Simulation summary

According to r2SCAN, B2 Cu1 Rh5 Zn2 [#127] has an absorptive part of the interband relative permittivity at 0.5 eV of 60, an absorptive part of the interband relative permittivity at 0.75 eV of 47, an absorptive part of the interband relative permittivity at 1 eV of 33, an absorptive part of the interband relative permittivity at 1.25 eV of 27, an absorptive part of the interband relative permittivity at 1.5 eV of 22 and an absorptive part of the interband relative permittivity at 2 eV of 17.
At the r2SCAN+rVV10 level, C4H6O3 [#14] shows a bulk modulus of 14 GPa.
According to r2SCAN, Ag1 Al2 Ba1 Mg1 [#44] has a L* of 81, a CIE 1976 a* coordinate of -2, a CIELAB b* of 4 and a chroma C* of 5.
At the r2SCAN level, Nb2 Sb1 Zr1 [#63] shows a free-carrier plasma frequency of 3.31 eV, an RMS Fermi velocity of 3.75 ×10⁵ m/s, a ρ_0λ product of 18.7 ×10⁻¹⁶ Ω m², a smallest intraband plasma frequency of 1.80 eV, a ħω_p (max) of 3.92 eV and a best-axis ρλ of 12.8 ×10⁻¹⁶ Ω m².
At the r2SCAN+rVV10 level, C22H16N2 [#2] shows an effective mass of electrons of 2.00 m_0.
At the r2SCAN level, EuPt2Si2 [P4/nmm] shows a silicon 3p occupation number per atom of 2.7 and an occupied Si 3p band centre relative to E_F of -4.02 eV.
At the HSE06 level, Ag5 F8 In1 [#82] shows a theoretical E_g (direct) of 2.06 eV and a theoretical E_g^SOC of 1.84 eV.
At the r2SCAN level, MnNi7As2Te2 [I4/mmm] shows a site-projected magnetic moment of Mn of 3.65 μB and a site-projected magnetic moment of As of -0.03 μB.
At the r2SCAN+rVV10 level, Bi1 Ca2 In1 Sb1 [#11] shows a Bader volume averaged over Ca sites of 15.7 Å³, a Bader volume averaged over In sites of 27.4 Å³, a Bader volume averaged over Bi sites of 44.1 Å³ and a Bader volume averaged over Sb sites of 50.3 Å³.
According to r2SCAN, Rh4 Si1 Zn3 [#166] has a volume per atom of 13 Å³/atom.
At the r2SCAN+rVV10 shifted to the HSE06 gap level, tritellurium dichloride [#14] shows a theoretical optical absorption onset relative to E_g of 0.07 eV, a direct-transition absorption onset at α = 10 × 10⁴ cm⁻¹ of 2.13 eV, a direct optical absorption coefficient α at λ = 589 nm of 7.8 per μm and an ideal solar cell efficiency for a 0.5 μm thick absorber with direct absorption only of 22.1 %.
According to r2SCAN+rVV10, Ag2 Cl9 K3 Pd1 [#164] has a V_zz at the Ag nucleus of 0.50 ×10²¹ V/m² and an EFG asymmetry parameter η at the Ag site of 0.00.
At the r2SCAN level, Sc2CoNiAl4 [Amm2] shows an elastic stiffness C11 of 176 GPa, an elastic stiffness C12 of 100 GPa, an elastic stiffness C13 of 71.3 GPa, an elastic stiffness C22 of 192 GPa, an elastic stiffness C23 of 71.3 GPa and an elastic stiffness C33 of 175 GPa.
At the r2SCAN+rVV10 level, Mn1 Sb2 Se6 Tl3 [#12] shows a thallium 6s occupation number per atom of 1.8, an occupied Tl 6s band centre relative to E_F of -4.88 eV, a thallium 6p occupation number per atom of 1.1, a manganese 3d occupation number per atom of 5.3, an occupied Mn 3d band centre relative to E_F of -3.10 eV and an antimony 5s occupation number per atom of 1.9.
At the r2SCAN level, NaSi [C2/c] shows a G-modulus of 11.2 GPa, a modulus of elasticity in tension of 28.3 GPa, a negative ratio of transverse to axial strain of 0.27, a theoretical density of 1.79 g cm⁻³, a bulk modulus B of 17.6 GPa and a universal anisotropy of 2.1. In the lab, NaSi (C2/c) shows a bulk modulus of 24 GPa (powder, Murnaghan equation of state).
According to r2SCAN+rVV10 shifted to the HSE06 gap, C18H32Cl2N12O4Zn [#2] has a direct-transition absorption onset at α = 1 × 10⁴ cm⁻¹ of 5.66 eV, a theoretical optical absorption onset relative to E_g of 0.15 eV, a direct-transition absorption onset at α = 10 × 10⁴ cm⁻¹ of 5.86 eV, a direct optical absorption coefficient α at λ = 589 nm of 0.00 per μm and an ideal solar cell efficiency for a 0.5 μm thick absorber with direct absorption only of 0.0 %.